Simulation summary

cubic intermetallic Cu₂MnIn (#225) by PBE+D3 => a 6.110 Å; vs measured: a = 6.186 Å (L2_1 (Heusler))
B33 HfPt by vdW-DF2 => a 3.525 Å, length of lattice vector b 10.594 Å, c-axis lattice parameter 4.365 Å
hexagonal intermetallic NbAu₂ (#191) by PBE+D3 => a 4.633 Å, c-axis lattice parameter 2.732 Å; vs measured: a = 4.63, c = 2.73 Å (diffraction)
helvine (Be₃Mn₄Si₃O₁₂S) by r2SCAN => a 8.259 Å; vs measured: a = 8.29 Å (helvite)
Fe3P (I-4) by optB88-vdW => a 9.049 Å, c-axis lattice parameter 4.374 Å; vs measured: a = 9.107, c = 4.46 Å (tetragonal)
B2 RuAl by vdW-DF-cx => a 2.982 Å; vs measured: a = 2.992 Å (quoted from Fleischer et al.)
monoclinic intermetallic TaPt₃ (#11) by r2SCAN => a 4.892 Å, length of lattice vector b 5.560 Å, angle β between lattice vectors a and c 100.61 °
delta-Y2S3 (P21/m) by MS2 => a 10.197 Å, length of lattice vector b 4.024 Å, c-axis lattice parameter 17.610 Å, angle β between lattice vectors a and c 98.67 °